DFT results

- ZnGa2GeN4 in I-42m: a search for surface states (r2SCAN) (remark: may differ on a face or cut of like energy) theoretical extension of empty surface states into the gap from the conduction band edge 0.06 eV, theoretical intrusion of filled surface bands into the bulk gap 0.20 eV, theoretical total extent of surface states into the band gap 0.26 eV
- Be2Se3Zn in Cc, monoclinic: r2SCAN crystal density 4.69 g cm⁻³, signed distance to the hull of all other phases (positive above) 14 meV atom⁻¹, atomization energy per atom 3.67 eV per atom
- Ba2Mg3Si4 in Cmcm, orthorhombic: r2SCAN crystal density 3.51 g cm⁻³, signed distance to the hull of all other phases (positive above) 117 meV atom⁻¹, atomization energy per atom 3.40 eV per atom, N(E_F) 0.17 per eV per atom
- sodium molybdate in Fd-3m, cubic: HSE06 V/N 13.5 Å³ per atom [observed: volume 13.50 Å³/atom (298 K, diffraction)]